{"formula": "cubic VNbFe4", "sg": "No. 216", "xc": "PBEsol", "remark": "doubtful", "elastic stiffness coefficient c44 [GPa]": 130.0, "largest single-site spin moment (m_max) [Bohr magnetons]": 0.957, "Poisson's ratio (Hill)": 0.269, "isotropic aggregate VP [km/s]": 6.509, "transverse elastic wave velocity in the polycrystal [km/s]": 3.657, "θD from elastic constants [K]": 531.3}
{"formula": "NaMgSbI6", "sg": "P312", "xc": "SevenNet-l3i5+D3(BJ) (machine-learned potential)", "elastic stiffness coefficient c44 [GPa]": 6.83, "Poisson's ratio (Hill)": 0.330, "isotropic aggregate VP [km/s]": 2.533, "transverse elastic wave velocity in the polycrystal [km/s]": 1.275, "θD from elastic constants [K]": 127.3}
{"formula": "wurtzite HgSe", "xc": "PBEsol", "elastic stiffness coefficient c44 [GPa]": 11.71, "Poisson's ratio (Hill)": 0.381, "isotropic aggregate VP [km/s]": 2.998, "transverse elastic wave velocity in the polycrystal [km/s]": 1.317, "θD from elastic constants [K]": 144.0, "measured": "HgSe (F-43m): Poisson's ratio = 0.361 (isotropic average of measured elastic constants), Debye temperature = 151 K"}
{"formula": "trigonal ScTa6Nb2", "sg": "No. 164", "xc": "PET-OMat-S (machine-learned potential)", "elastic stiffness coefficient c44 [GPa]": 42.39, "Poisson's ratio (Hill)": 0.382, "isotropic aggregate VP [km/s]": 3.999, "transverse elastic wave velocity in the polycrystal [km/s]": 1.746, "θD from elastic constants [K]": 221.0}
{"formula": "Ta2TiSiC4", "sg": "P3m1", "xc": "PET-OMat-S (machine-learned potential)", "elastic stiffness coefficient c44 [GPa]": 54.28, "Poisson's ratio (Hill)": 0.342, "isotropic aggregate VP [km/s]": 5.927, "transverse elastic wave velocity in the polycrystal [km/s]": 2.903, "θD from elastic constants [K]": 412.0}
{"formula": "hexagonal IrCo5", "sg": "No. 189", "xc": "MACE-MPA-0 (machine-learned potential)", "elastic stiffness coefficient c44 [GPa]": 84.57, "Poisson's ratio (Hill)": 0.291, "isotropic aggregate VP [km/s]": 5.482, "transverse elastic wave velocity in the polycrystal [km/s]": 2.974, "θD from elastic constants [K]": 436.6}
{"formula": "tetragonal Hf2MnPt9", "sg": "No. 139", "xc": "PET-OMat-S (machine-learned potential)", "remark": "not the ground state", "elastic stiffness coefficient c44 [GPa]": 9.48, "Poisson's ratio (Hill)": 0.434}
{"formula": "cubic MgIrRhAl", "sg": "No. 216", "xc": "SOGGA", "elastic stiffness coefficient c44 [GPa]": 119.8, "Poisson's ratio (Hill)": 0.259, "isotropic aggregate VP [km/s]": 5.703, "transverse elastic wave velocity in the polycrystal [km/s]": 3.253, "θD from elastic constants [K]": 450.0}
{"formula": "rhombohedral Cd5HgSSe5", "sg": "No. 146", "xc": "PET-MAD-S 1.6 (machine-learned potential)", "elastic stiffness coefficient c44 [GPa]": 11.94, "Poisson's ratio (Hill)": 0.367, "isotropic aggregate VP [km/s]": 3.434, "transverse elastic wave velocity in the polycrystal [km/s]": 1.573, "θD from elastic constants [K]": 173.0}
{"formula": "trigonal Hg4Zn4Se7Te", "sg": "No. 156", "xc": "Stillinger-Weber (force field)", "elastic stiffness coefficient c44 [GPa]": 17.04, "Poisson's ratio (Hill)": 0.337, "isotropic aggregate VP [km/s]": 3.522, "transverse elastic wave velocity in the polycrystal [km/s]": 1.745, "θD from elastic constants [K]": 197.3}
{"formula": "trigonal Ta2MoSiC4", "sg": "No. 156", "xc": "MACE-MPA-0 (machine-learned potential)", "elastic stiffness coefficient c44 [GPa]": 41.65, "Poisson's ratio (Hill)": 0.369, "isotropic aggregate VP [km/s]": 5.319, "transverse elastic wave velocity in the polycrystal [km/s]": 2.425, "θD from elastic constants [K]": 348.0}
{"formula": "tetragonal CaGa2S4", "sg": "No. 87", "xc": "PET-MAD-S 1.6 (machine-learned potential)", "elastic stiffness coefficient c44 [GPa]": 14.77, "Poisson's ratio (Hill)": 0.222, "isotropic aggregate VP [km/s]": 4.258, "transverse elastic wave velocity in the polycrystal [km/s]": 2.546, "θD from elastic constants [K]": 291.8}
{"formula": "cubic VNi7", "sg": "No. 225", "xc": "PBEsol", "elastic stiffness coefficient c44 [GPa]": 149.7, "largest single-site spin moment (m_max) [Bohr magnetons]": 0.483, "Poisson's ratio (Hill)": 0.308, "isotropic aggregate VP [km/s]": 6.409, "transverse elastic wave velocity in the polycrystal [km/s]": 3.377, "θD from elastic constants [K]": 512.3}
{"formula": "TiTaRu2Ga4", "sg": "P4mm", "xc": "PET-OMat-S (machine-learned potential)", "elastic stiffness coefficient c44 [GPa]": 21.72, "Poisson's ratio (Hill)": 0.352, "isotropic aggregate VP [km/s]": 4.223, "transverse elastic wave velocity in the polycrystal [km/s]": 2.018, "θD from elastic constants [K]": 267.8}
{"formula": "tetragonal Na2Hg2AsP", "sg": "No. 115", "xc": "PET-OMAD-S (machine-learned potential)", "elastic stiffness coefficient c44 [GPa]": 19.05, "Poisson's ratio (Hill)": 0.295, "isotropic aggregate VP [km/s]": 3.254, "transverse elastic wave velocity in the polycrystal [km/s]": 1.756, "θD from elastic constants [K]": 207.3}
{"formula": "tetragonal Mg4Ta2Ni3Pd3", "sg": "No. 123", "xc": "PET-OMat-S (machine-learned potential)", "elastic stiffness coefficient c44 [GPa]": 77.75, "Poisson's ratio (Hill)": 0.325, "isotropic aggregate VP [km/s]": 4.412, "transverse elastic wave velocity in the polycrystal [km/s]": 2.248, "θD from elastic constants [K]": 302.5}